C5H4Br2OS2 (C2/c): calculated and measured properties

Volume: calculated: rVV10 14.7 Å³/atom; r²SCAN+D3(BJ)-ATM 15 Å³/atom; r²SCAN+D4 14.99 Å³/atom; SevenNet-0+D3(BJ) (machine-learned potential) 14.47 Å³/atom; r²SCAN+D3(BJ) 14.84 Å³/atom; HSE06+D3(BJ) 14.84 Å³/atom; MACE-MPA-0+D3(BJ) (machine-learned potential) 15.75 Å³/atom | experiment: 15.00 Å³/atom (100 K, diffraction)